compound; symmetry; case; theory; result; measured
Sb2O3; Fd-3m; -; r2SCAN+rVV10; static dielectric constant 10.0; static permittivity = 12.8 (senarmontite, at 1.75-2 MHz)
ScNbB₄; Cmcm, #63; -; r2SCAN meta-GGA; magnetic moment 0.00 μB/atom; -
ZrCl₃; P6₃/mcm, #193; -; r2SCAN meta-GGA; "width of the clear window above the lowest plasmon 2.53 eV; chroma C* 44; lightness L* 61; redness a* 2; yellowness b* 44; least plasma energy over polarisations 0.06 eV"; -
Sb₂S₃; Fdd2, #43; -; r2SCAN meta-GGA; formation energy -0.28 eV/atom; Sb2S3 (Pnma): formation enthalpy = -141.8 kJ/mol (298 K)
Ti₂CuBe₁₆; R3m, #160; -; r2SCAN meta-GGA; calculated band gap 0.00 eV; -
Ti₂Rh₆B; Fm3̄m, #225; -; r2SCAN meta-GGA; volume 13.4 Å³/atom; -
ThBi2; P4/nmm; -; r2SCAN meta-GGA; volume 32.3 Å³/atom; volume = 31.27 Å³/atom (diffraction)
inverse perovskite LiSrF₃; -; -; DD-r2SCANH with spin-orbit coupling; calculated band gap 12.72 eV; -
SrZn₂; P6/mmm, #191; wavelength: 633, thickness: 10; PBEsol, from the optical spectrum; plasma energy of the free electrons 5.93 eV; -
NaAl₅Ge; Cmcm, #63; -; r2SCAN+rVV10, from the Fermi surface; mean plasma frequency 6.88 eV; -
SrGd₂B₂N₄; Immm, #71; -; r2SCAN meta-GGA; bulk modulus 139 GPa; -
CuCoS₄; P2₁/c, #14; -; r2SCAN, from the optical spectrum; plasma energy of the free electrons 2.77 eV; -